Simulation summary

Within r2SCAN meta-GGA, Li2USnSe4 (space group P2/m) is found to have a formation energy of -1.22 eV per atom.
orthorhombic MnAsSe (space group Pmn21, #31) was studied in r2SCAN meta-GGA, where its formation energy equals -0.46 eV per atom.
Within r2SCAN+rVV10, monoclinic ordered Rb0.5Li1.5Te (space group C2/m, #12) is found to have a formation energy of -1.18 eV per atom.
Within r2SCAN meta-GGA, tetragonal yttrium rhodium copper silicide Y2Rh3CuSi4 (space group P-4m2, #115) is found to have a formation energy of -0.95 eV per atom.
monoclinic Co-Rh compound Co7Rh3 (space group C2/m, #12) was studied in r2SCAN meta-GGA, where its formation energy equals 0.01 eV per atom.
RuRh5Pt2 (space group I4/mmm) was studied in r2SCAN meta-GGA, where its formation energy equals -0.02 eV per atom.
TiNb4V (space group P-1) was studied in r2SCAN meta-GGA, where its formation energy equals 0.05 eV per atom.
Y2O3 (space group P21/m) was studied in r2SCAN meta-GGA, where its formation energy equals -3.79 eV per atom. In experiments on Y2O3 (cubic, Ia-3), the formation enthalpy is -455.4 kcal/mol (298 K).
Within r2SCAN meta-GGA, tetragonal Cr-Pd-In compound CrPd6In (space group P4/mmm, #123) is found to have a formation energy of -0.31 eV per atom.
Within r2SCAN meta-GGA, S-phase MgCuAl2 is found to have a formation energy of -0.19 eV per atom. In experiments on MgCuAl2 (Cmcm), the formation enthalpy is -63.22 kJ/mol.
Within r2SCAN+U, monoclinic NiMnP2O7 (space group C2, #5) is found to have a formation energy of -2.28 eV per atom.
monoclinic Na2Si3O7·H2O (space group P21/c, #14) was studied in r2SCAN meta-GGA, where its formation energy equals -2.45 eV per atom.
cubic americium zirconium oxide Am2Zr2O7 (space group Fd-3m, #227) was studied in r2SCAN meta-GGA, where its formation energy equals -3.54 eV per atom.
MnTi4S8 (space group C2/m) was studied in r2SCAN meta-GGA, where its formation energy equals -1.49 eV per atom.
CaSO4·2H2O (space group C2/c) was studied in r2SCAN+rVV10, where its formation energy equals -1.75 eV per atom. In the lab, it shows a formation enthalpy of -2022.6 kJ/mol for CaSO4(H2O)2 (selenite (gypsum), single crystal, 298 K).
Within r2SCAN meta-GGA, trigonal Rb3OsBr2F6 (space group P-3m1, #164) is found to have a formation energy of -2.23 eV per atom.